Within r2SCAN-L, KSi2P3 in C2/c is found to have a mean atomic volume of 22 Å^3/atom. Experimentally, it has a volume of 22.44 Å³/atom (296 K, diffraction). Within BLYP, Sn$_2$Na$_3$ClF$_6$ in R-3c, no. 167 is found to have a mean atomic volume of 20 Å^3/atom. CaIrO3 in Cmcm was studied in optB88-vdW, where its Ir spin moment equals 0.32 μ_B. Within PBE+U, cobalt carbonate in R-3c, no. 167 is found to have a G$_{iso}$ of 52.5 GPa, an isotropic Young's modulus of 136 GPa, an isotropic Poisson's ratio of 0.300, an elastic constant C$_{11}$ of 229 GPa, an elastic constant C$_{12}$ of 97.8 GPa and an elastic constant C$_{13}$ of 68.9 GPa. Within G₀W₀@r2SCAN, plus r2SCAN's shift by spin-orbit coupling, thallium(I) sulfide in R3, no. 146 (on the r2SCAN+rVV10 structure) is found to have a theoretical smallest direct gap of 1.55 eV. In experiments on it, the band gap is 1.12 eV (anti-CdI2-type superstructure, optical absorption). stibnite Sb2S3 in Pnma was studied in r²SCAN, where its unit-cell edge length a equals 11.849 Å, its length of lattice vector b equals 3.847 Å and its c lattice constant equals 11.402 Å. Experimentally, Sb2S3 (Pnma) has a = 11.311, b = 3.839, c = 11.223 Å (diffraction, on the paper's own axes). rhombohedral chromium tribromide was studied in BEEF-vdW, where its unit-cell edge length a equals 6.506 Å and its c lattice constant equals 19.581 Å. In the lab, it shows a = 6.27, c = 18.269 Å (rhombohedral layered, 300 K, hexagonal setting, X-ray powder diffraction). Within HSE06, tetragonal strontium molybdate is found to have a highest Γ phonon frequency (with NAC) of 942 1/cm. Within HSE06, rock-salt potassium fluoride is found to have a high-frequency dielectric constant ε$_∞$ of 1.87. In the lab, KF (Fm-3m) shows an electronic permittivity of 1.85. L12 Cu3Au in Pm-3m was studied in BEEF-vdW, where its G$_{iso}$ equals 39.5 GPa, its isotropic Young's modulus equals 107 GPa, its isotropic Poisson's ratio equals 0.355, its elastic constant C$_{11}$ equals 152 GPa, its elastic constant C$_{12}$ equals 108 GPa and its elastic constant C$_{13}$ equals 108 GPa. Experimentally, it has a C11 of 190.7 GPa (fcc, single crystal, ordered) and a C12 of 138.3 GPa (fcc, single crystal, ordered). Experimentally, Cu3Au (fcc, Fm-3m) has a Young's modulus of 114.74 GPa (polycrystal). Within vdW-DF-cx, intermetallic CeSn$_3$ in Pm-3m, no. 221 is found to have a G$_{iso}$ of 35.6 GPa, an isotropic Young's modulus of 90.6 GPa, an isotropic Poisson's ratio of 0.274, an elastic constant C$_{11}$ of 101 GPa, an elastic constant C$_{12}$ of 49.9 GPa and an elastic constant C$_{13}$ of 49.9 GPa. Experimentally, CeSn3 (Pm-3m) has a Young's modulus of 69 GPa (nanoindentation) and a C11 of 81 GPa. Within r²SCAN, GdFe3(BO3)4 in R32 is found to have a Gd spin moment of 6.90 μ_B and a Fe spin moment of 3.95 μ_B. Within LDA, Cd2SiO4 in Fddd is found to have a ΔH$_f$ of -2.1 eV per atom. intermetallic HfAu$_3$ in Pmmn, no. 59 was studied in vdW-DF2, where its ΔH$_f$ equals -0.4 eV per atom. KB6 in Pm-3m was studied in LAK, where its ΔH$_f$ equals -0.1 eV per atom. Heusler FeCo$_2$Ge in Fm-3m, no. 225 was studied in PBEsol, where its ΔH$_f$ equals -0.2 eV per atom. Experiment gives it a formation enthalpy of -46.39 kJ/mol (powder, 298 K, high-temperature direct synthesis calorimetry). hcp zinc in P6$_3$/mmc, no. 194 was studied in vdW-DF2 (remark: it relaxed far from the starting structure), where its unit-cell edge length a equals 2.678 Å and its c lattice constant equals 6.318 Å. Experiment gives it a = 2.66, c = 4.96 Å (hcp). Within RPBE, V$_4$Ba$_2$Te$_3$O$_{18}$ in C2/c, no. 15 (remark: it relaxed far from the starting structure) is found to have a ΔH$_f$ of -2.0 eV per atom. Within r2SCAN+rVV10, lanthanum tetraboride in P4/mbm, no. 127 is found to have an E$_{coh}$ of 6.52 eV per atom. Within revPBE+D3, fluorite-type lutetium dihydride in Fm-3m, no. 225 is found to have a mean atomic volume of 10 Å^3/atom. When it is measured, the volume is 10.62 Å³/atom (diffraction). Within HSEsol, B1 lithium chloride is found to have an incompressibility of 36 GPa. Experiment gives it a bulk modulus of 31.53 GPa (298 K, adiabatic). Within optB86b-vdW, PbFeO$_4$B in Pnma, no. 62 is found to have an incompressibility of 77 GPa. Within r2SCAN0, K2Au2SnS4 in P-1 (on the r2SCAN+rVV10 structure) is found to have a theoretical band gap of 3.6 eV. Measurements on it find a band gap of 2.78 eV. rock-salt CaO in Fm-3m was studied in revPBE, where its G$_{iso}$ equals 69.5 GPa, its isotropic Young's modulus equals 168 GPa, its isotropic Poisson's ratio equals 0.212, its elastic constant C$_{11}$ equals 181 GPa, its elastic constant C$_{12}$ equals 55.3 GPa and its elastic constant C$_{13}$ equals 55.3 GPa. Experiment gives it a shear modulus of 81.12 GPa (rock salt, single crystal, 298 K, Hill average from single-crystal constants, ultrasonic pulse), a Young's modulus of 181 GPa (polycrystal, 273 K), a Poisson's ratio of 0.21 (isotropic average of measured elastic constants), a C11 of 224 GPa (cubic) and a C12 of 62.4 GPa (298 K, quoted from Dragoo and Spain). Within LDA, CsTbCdSe$_3$ (cesium terbium cadmium selenide) in Cmcm, no. 63 is found to have a ΔH$_f$ of -1.4 eV per atom. spinel CdEr$_2$S$_4$ was studied in r²SCAN, where its mean atomic volume equals 25 Å^3/atom. Experimentally, CdEr2S4 (Fd-3m) has a volume of 24.42 Å³/atom (diffraction). Within r2SCAN0, Cs2ZnGe3Se8 in P212121 is found to have a unit-cell edge length a of 7.618 Å, a length of lattice vector b of 13.150 Å and a c lattice constant of 17.722 Å. Measurements on it find a = 7.576, b = 12.619, c = 17.654 Å (293 K, diffraction, on the paper's own axes). Within rVV10, hcp cadmium in P6$_3$/mmc, no. 194 is found to have a mean atomic volume of 23 Å^3/atom. Measurements on it find a volume of 21.59 Å³/atom (diffraction). Within HSE06+D3, MnNb2O6 in Pbcn (remark: D3 may have made this false) is found to have a Mn spin moment of 4.21 μ_B. manganese orthosilicate in Pnma, no. 62 was studied in LDA (remark: in its own antiferromagnetic order), where its magnetic moment equals 0.0 μ_B/atom. Within revPBE+D3, gamma'-molybdenum monocarbide in P6$_3$/mmc, no. 194 is found to have a unit-cell edge length a of 2.965 Å and a c lattice constant of 10.671 Å. In experiments on MoC (P63/mmc), a = 2.932, c = 10.97 Å (γ', TiP type, probably stabilised by oxygen or other impurities). Within B3LYP, barium magnesium tantalate in P-3m1, no. 164 (remark: of the electrons alone, at long wavelengths) is found to have a refractive index of 2.00 and a birefringence magnitude of 0.0225.